Task: estimate the TPSS result for chalcopyrite magnesium silicon arsenide.
Answer: theoretical largest Eg near the Fermi energy 1.243 eV and theoretical E_gap (HOMO-LUMO) 1.243 eV
In experiments on MgSiAs2 (I-42d), the band gap is 1.83 eV.

Q: What does r²SCAN+rVV10 give for the (10-11) surface plane of Sn4Bi2P (R-3m) (d_slab = 11.0 Å)?
A: The work function is 4.18 eV.

Task: estimate the EV93 result for the (100) surface plane of Ba2ZnBi2 (Cmc21) (d_slab = 4.9 Å).
Answer: VBM depth below vacuum 2.42 eV

Q: What does HSE06 hybrid DFT give for the (010) surface plane of Hf3Ti2In (Cmmm) (d_slab = 19.8 Å)?
A: The work function is 3.90 eV.